{"formula": "trigonal Hf6ScGaN", "sg": "P3m1", "xc": "r2SCAN+SOC", "remark": "doubtful: it includes the strain energy of another functional's geometry", "energy of formation [eV per atom]": -0.48}
{"formula": "FrKGaAgCl6", "sg": "F-43m", "xc": "WC", "calculated smallest direct gap [eV]": 0.945}
{"formula": "GeSeTe", "case": "2D form, in-plane ε_xx = ε_yy = +1%", "xc": "DFT-PBEsol", "remark": "doubtful", "work function [eV]": 5.20}
{"formula": "NbVI6", "sg": "P-31m", "case": "-1.5% uniaxial strain along [11-20]", "xc": "r2SCAN+D3(BJ)", "net moment [μB per atom]": 0.25}
{"formula": "hexagonal BaPdO3", "sg": "P6_3mc", "case": "keeping the CaPdO3 lattice", "xc": "DFT-r2SCAN", "calculated band gap [eV]": 1.75}
{"formula": "InAl3STe5", "sg": "Cm", "case": "at 1.5 GPa", "xc": "r2SCAN+rVV10", "volume [Å³ per atom]": 28.3}
{"formula": "trigonal Re4S5Se2Te", "sg": "P3m1", "xc": "r2SCAN+rVV10", "density of states within about 0.4 eV of the Fermi level [states/eV per atom]": 0.763}
{"formula": "trigonal Hf2ZrSeTe5", "sg": "P3m1", "xc": "DFT (LDA)", "remark": "doubtful: it includes the strain energy of another functional's geometry", "energy of formation [eV per atom]": -0.92}
{"formula": "tetragonal Y4CGe2", "sg": "I4/mmm", "xc": "DFT-PBEsol", "density of states within about 0.2 eV of the Fermi level [states/eV per atom]": 0.145, "shear modulus (Hill average) [GPa]": 53.46, "Young's modulus (Hill average) [GPa]": 131.3, "elastic constant C11 [GPa]": 186.2, "elastic constant C12 [GPa]": 17.08, "elastic constant C13 [GPa]": 36.25}
{"formula": "tetragonal LaNiO2", "sg": "P4/mmm", "xc": "DFT-PBEsol", "remark": "doubtful", "largest spin moment on one atom [μB]": 0.119}
{"formula": "In4Al2N3As3", "sg": "P3m1", "case": "at 1.5 GPa", "xc": "DFT-r2SCAN", "change in volume [%]": -1.686}
{"formula": "tetragonal La3PbN2", "sg": "I4/mmm", "case": "keeping the La3SnN2 lattice", "xc": "revTPSS", "calculated band gap [eV]": 0.00}
{"formula": "orthorhombic MgHgTe2", "sg": "Aem2", "xc": "SevenNet-0 (machine-learned potential)", "energy of formation [eV per atom]": -0.53}
{"formula": "monoclinic Bi2InS4I", "sg": "C2/m", "case": "(001) plane strained biaxially by -3%", "xc": "DFT-HSE06", "calculated smallest direct gap [eV]": 2.165}
{"formula": "rhombohedral nickel trichloride (NiCl3)", "sg": "R-3", "xc": "rev-vdW-DF2", "shear modulus (Hill average) [GPa]": 8.41, "Young's modulus (Hill average) [GPa]": 22.54, "elastic constant C11 [GPa]": 60.21, "elastic constant C12 [GPa]": 27.35, "elastic constant C13 [GPa]": 8.40, "elastic constant C33 [GPa]": 27.42}
{"formula": "tetragonal CoCuAl", "sg": "I4mm", "case": "uniaxially strained by -0.75% along [100]", "xc": "DFT-r2SCAN", "density of states within about 0.2 eV of the Fermi level [states/eV per atom]": 0.436, "mean Fermi velocity [10⁵ m/s]": 4.336}
{"formula": "cubic Au2CuGa", "sg": "Fm-3m", "xc": "DFT-r2SCAN", "density of states within about 0.2 eV of the Fermi level [states/eV per atom]": 0.266, "mean Fermi velocity [10⁵ m/s]": 12.68}
{"formula": "tetragonal Pt5NiAs", "sg": "P4/mmm", "xc": "DFT-PBEsol", "density of states within about 0.4 eV of the Fermi level [states/eV per atom]": 1.061, "largest spin moment on one atom [μB]": 0.756, "orbital moment of the most magnetic element [μB]": -0.003}
{"formula": "trigonal MgZn5S4Se2", "sg": "P3m1", "case": "P = 2 GPa", "xc": "GW (G₀W₀@HSE06)", "calculated band gap [eV]": 3.39}
{"formula": "O'3-NaNiO2", "sg": "C2/m", "case": "+0.75% biaxial strain in the (001) plane", "xc": "r2SCAN+rVV10", "largest spin moment on one atom [μB]": 0.853, "observed": "unstrained NaNiO2 (monoclinic Jahn-Teller distorted layered structure, C2/m): ordered moment = 1 μB (powder, for Ni, neutron diffraction)"}
{"formula": "monoclinic GaAl5P4As2", "sg": "Cm", "xc": "GFN1-xTB (tight binding)", "remark": "without LO-TO splitting", "top optical phonon [cm⁻¹]": 405}
{"formula": "tetragonal CuZnHgBSe4", "sg": "I-4", "xc": "DFT-HSE06", "mean electron mass [electron masses]": 0.13}
{"formula": "tetragonal Cd4Sb2Se", "sg": "I4/mmm", "case": "keeping the Cd4Sb2S lattice", "xc": "DFT-r2SCAN", "mean distance to the nearest neighbour [Å]": 2.645, "mean distance from the Se site to its 6 nearest neighbours [Å]": 2.633}
{"formula": "C6H18AlCl3N2", "sg": "Pnma", "case": "+2% uniaxial strain along [100]", "xc": "rVV10", "remark": "doubtful", "hole mass (harmonic mean over directions) [m_e]": 2.985}
{"formula": "tetragonal HfNbAg", "sg": "I4mm", "xc": "DFT-r2SCAN", "bulk modulus [GPa]": 131}
{"formula": "rhombohedral MnAgCu2", "sg": "R-3m", "case": "P = 5 GPa", "xc": "DFT-PBEsol", "volume [Å³ per atom]": 12.9}
{"formula": "cubic CoCu7", "sg": "Fm-3m", "xc": "PET-OMat-S (machine-learned potential)", "remark": "not the ground state", "bulk modulus [GPa]": 147}
{"formula": "tetragonal barium magnesium tungstate (Ba2MgWO6)", "sg": "P4/mmm", "case": "ordered P4/mmm structure with 67% unlike-atom pairs", "xc": "DFT-r2SCAN", "density [g/cm³]": 7.079, "mean distance to the nearest neighbour [Å]": 2.130}
{"formula": "monoclinic PNO2F6", "sg": "C2/m", "case": "ε_biax = +2% in the (001) plane, all other strains zero", "xc": "BLYP+D3(BJ)", "energy relative to the unstrained cell [meV/atom]": 2.364, "mean in-plane stress, positive in tension [GPa]": 1.521}
{"formula": "TaPtTe5", "sg": "Cmcm", "case": "-1.5% biaxial strain in the (010) plane", "xc": "r2SCAN+D3(BJ)", "density of states within about 0.4 eV of the Fermi level [states/eV per atom]": 0.252, "energy relative to the unstrained cell [meV/atom]": 6.257, "mean in-plane stress, positive in tension [GPa]": -2.450}
{"formula": "Y2Pd5PtSi", "sg": "Cm", "xc": "vdW-DF-cx", "density of states within about 0.2 eV of the Fermi level [states/eV per atom]": 0.326}
{"formula": "trigonal Zr2V2SSe7", "sg": "P3m1", "xc": "r2SCAN+D3(BJ)", "net moment [μB per atom]": 0.17}